{"compound": "BiSbI6", "system": "sheet", "method": "DFT-PBE", "remark": "without LO-TO splitting", "highest phonon wavenumber at q = 0 (without LO–TO splitting) [cm-1]": 158}
{"compound": "Ba3SeTe2", "space_group": "P-6m2", "method": "rev-vdW-DF2", "remark": "without LO-TO splitting", "highest phonon wavenumber at q = 0 (without LO–TO splitting) [cm-1]": 141}
{"compound": "YScAlN3", "space_group": "P3m1", "system": "-1.2% axial strain in the [1-100] direction", "method": "DFT (LDA)", "remark": "without LO-TO splitting", "highest phonon wavenumber at q = 0 (without LO–TO splitting) [cm-1]": 677}
{"compound": "gallium(III) antimonide (GaSb)", "space_group": "I4mm", "system": "at a pressure of 1.5 GPa", "method": "optB88-vdW", "remark": "without LO-TO splitting", "highest phonon wavenumber at q = 0 (without LO–TO splitting) [cm-1]": 173, "measured": "GaSb (F-43m): highest zone-centre phonon = 226 cm⁻¹ (by Raman scattering, on a bulk sample)"}
{"compound": "Si2GeO6", "space_group": "C2", "system": "-0.8% (010) biaxial strain", "method": "DFT-PBE", "remark": "without LO-TO splitting", "highest phonon wavenumber at q = 0 (without LO–TO splitting) [cm-1]": 1082}
{"compound": "B4 zinc monoxide", "method": "DFT-PBEsol", "remark": "without LO-TO splitting", "highest phonon wavenumber at q = 0 (without LO–TO splitting) [cm-1]": 535, "measured": "highest zone-centre phonon = 551.7 cm⁻¹ (single crystal, 10 K, inelastic neutron scattering)"}
{"compound": "PbMgSSe", "space_group": "Pmm2", "method": "PET-OMAD-S (machine-learned potential)", "remark": "without LO-TO splitting", "highest phonon wavenumber at q = 0 (without LO–TO splitting) [cm-1]": 279}
{"compound": "RbNiCl3", "space_group": "P63/mmc", "system": "-1.5% biaxial strain in the (0001) plane", "method": "SevenNet-l3i5 (machine-learned potential)", "remark": "without LO-TO splitting", "highest phonon wavenumber at q = 0 (without LO–TO splitting) [cm-1]": 282}
{"compound": "ScBSb2", "space_group": "P3m1", "method": "MACE-MPA-0 (machine-learned potential)", "remark": "doubtful: it relaxed to a cell whose proportions differ from the given one's by over 8%; without LO-TO splitting", "highest phonon wavenumber at q = 0 (without LO–TO splitting) [cm-1]": 445}
{"compound": "CoNiSi2", "space_group": "P4/mmm", "system": "-1.2% (100) biaxial strain", "method": "DFT-PBEsol", "remark": "without LO-TO splitting", "highest phonon wavenumber at q = 0 (without LO–TO splitting) [cm-1]": 401}
{"compound": "zirconium(III) nitride (ZrN)", "space_group": "P63/mmc", "system": "(0001) plane strained biaxially by +3%, remaining dimensions unchanged", "method": "DFT-PBEsol", "remark": "without LO-TO splitting", "highest phonon wavenumber at q = 0 (without LO–TO splitting) [cm-1]": 609}
{"compound": "rhombohedral barium metatitanate", "space_group": "R3m", "system": "-2% axial strain in the [0001] direction", "method": "DFT-PBE", "remark": "without LO-TO splitting", "highest phonon wavenumber at q = 0 (without LO–TO splitting) [cm-1]": 517, "measured": "unstrained BaTiO3 (R3m): highest zone-centre phonon = 522 cm⁻¹ (single crystal, Raman scattering)"}